DFT results

MgV2B6 (P6/mmm)
functional: PBEsol
elastic constant C33: 427.8 GPa
elastic constant C44: 216.4 GPa
Poisson's ratio (Hill average): 0.138
longitudinal speed of sound in a polycrystal: 11.30 km/s
transverse speed of sound in a polycrystal: 7.321 km/s
elastic Debye temperature: 1192 K

CrVO4-type AlO4P
functional: HSE06
remark: doubtful: two programs disagree under PBEsol
formation energy: -2.75 eV per atom
observed: AlO4P (P3221): formation enthalpy = -1734 kJ/mol, or -2.995 eV/atom (298.15 K, HF solution calorimetry of Juza et al.)

Br4Ge (C2/c), under 8 GPa pressure
functional: LDA
volume: 23.2 Å³ per atom
observed: Br4Ge (P21/c) at ambient pressure: volume = 34.68 Å³/atom (93 K, diffraction)

MnSe4Si (C2/m), cell parameters taken from TiMnSe4
functional: rVV10
bulk modulus: 32 GPa

PdAu4Ag3 (I4/mmm), +1.2% biaxial strain in the (001) plane
functional: v2-sregTM
density of states within about 0.2 eV of the Fermi level: 0.300 states/eV per atom

L12 FePt3
functional: PBEsol
remark: not the ground state
density of states within about 0.2 eV of the Fermi level: 1.201 states/eV per atom
mean Fermi velocity: 3.058 10⁵ m/s
spin polarisation near the Fermi level: -42.82 %
largest spin moment on one atom: 3.197 μB
magnetocrystalline anisotropy (positive for an easy axis): 0.000 meV/atom
magnetocrystalline anisotropy per volume (positive for an easy axis): 0.000 MJ/m³
observed: ordered moment = 3.3 μB (Cu3Au type, for Fe, atomically ordered, neutron diffraction); FePt3 (chemically disordered, Fm-3m): magnetic anisotropy constant = 0.006 MJ/m³ (film, uniaxial Ku, disordered by ion irradiation)

Al2Cu3Hf2Rh (P3m1)
functional: MS-PBEl
density of states within about 0.2 eV of the Fermi level: 0.491 states/eV per atom

CrP6V2 (P6/mmm)
functional: MACE-MPA-0 (machine-learned potential)
remark: doubtful: it relaxed to a cell whose proportions differ from the given one's by over 8%
lowest optical phonon at the zone centre (negative if imaginary): -208.7 cm⁻¹

hexagonal Co2Ge (P63/mmc)
functional: LDA
density of states within about 0.2 eV of the Fermi level: 1.088 states/eV per atom

brownmillerite Ba2In2O5, -1% [010] uniaxial strain
functional: PBEsol
computed smallest direct gap: 0.960 eV
observed: Ba2In2O5 (Ima2): optical gap = 2.94 eV (at an unstated temperature, by diffuse reflectance spectroscopy, on a polycrystal)

BrLaO2Pb (I4mm)
functional: r2SCAN
hole mass (harmonic mean over directions): 2.494 m_e
shear modulus (Hill average): 21.86 GPa
Young's modulus (Hill average): 53.91 GPa
elastic constant C11: 101.2 GPa
elastic constant C12: 43.10 GPa

As3Be4Rb (P4/mmm), cell parameters taken from CsBe4As3
functional: r2SCAN
mean electron effective mass: 0.39 electron masses

ordered PbSe0.5Te0.5 (P4/mmm)
functional: GAM
energy relative to the Imma order: 9.785 meV/atom

Ga5Al3P8 (Amm2)
functional: r2SCAN
volume: 20.3 Å³ per atom

AuSn (P4/mmm)
functional: PBEsol
elastic constant C13: 90.79 GPa
elastic constant C33: 98.37 GPa
elastic constant C44: 9.53 GPa
Poisson's ratio (Hill average): 0.468
longitudinal speed of sound in a polycrystal: 2.847 km/s
transverse speed of sound in a polycrystal: 0.695 km/s
observed: AuSn (hexagonal, P63/mmc): Poisson's ratio = 0.3 (resonance)

Sc2PdSb3 (P-4m2), +1.5% biaxial strain in the (001) plane
functional: SCAN+rVV10
volume: 22.6 Å³ per atom

GdGePd (P-62m)
functional: PBEsol
lowest optical phonon at the zone centre (negative if imaginary): 87.71 cm⁻¹

AuHgY4 (P4/mmm)
functional: SCAN+rVV10
density of states within about 0.2 eV of the Fermi level: 1.578 states/eV per atom

h-AsRuZr
functional: AM05
formation energy: -0.92 eV per atom

N4RuTi2Zr (P-6m2), under 6 GPa pressure
functional: r²SCAN+SOC
volume: 10.3 Å³ per atom

Mn4NbTi (F-43m)
functional: MACE-MPA-0 (machine-learned potential)
formation energy: -0.27 eV per atom

F4INO (I4cm), under 1 GPa pressure
functional: PBEsol+D3(BJ)
remark: doubtful
hole mass (harmonic mean over directions): 5.359 m_e

Ag2LiP2Sm (P-3m1)
functional: PBEsol
formation energy: -0.67 eV per atom

CdHLiSe (R-3m)
functional: PBEsol0
computed smallest direct gap: 3.436 eV